Calculated properties

As2TaNb3Ge4Sb2 (I4mm) was studied in SevenNet-l3i5 (machine-learned potential), where its min. optical phonon freq. at Γ (imag. as negative) equals 51.15 cm⁻¹. AuCu I (-1% biaxial strain in the (001) plane) was studied in r2SCAN meta-GGA (remark: doubtful), where its mean magnitude of the group velocity on the Fermi surface equals 10.42 10⁵ m/s and its strain energy Es equals 1.290 meV/atom. Within AM05, SrMg₂N₂ (P4mm) (-1.5% uniaxial strain along [100]) is found to have a computed min. direct gap of 1.409 eV. Within PET-OMat-S (machine-learned potential), YbC6 (P63/mmc) (-2.25% biaxial strain in the (0001) plane) is found to have a min. optical phonon freq. at Γ (imag. as negative) of -60.63 cm⁻¹. CdI2-type rhodium ditelluride was studied in r2SCAN meta-GGA, where its atomic volume equals 24.7 Å3/atom. When RhTe2 (Pa-3) is measured, the volume is 22.27 Å³/atom (diffraction). W3MoSe8 (Pmm2) was studied in PBE+D3(BJ), where its atomic volume equals 19.8 Å3/atom. A sheet of WReS4 (+0.5% biaxial strain in its plane) was studied in SevenNet-0 (machine-learned potential), where its strain energy Es equals 0.671 meV/atom and its average in-plane stress σ2D (+ tensile, − compressive) equals 0.737 N/m. lutetium tantalate (P-4m2) (at 3 GPa) was studied in PBE0@PBE, where its computed min. direct gap equals 5.709 eV.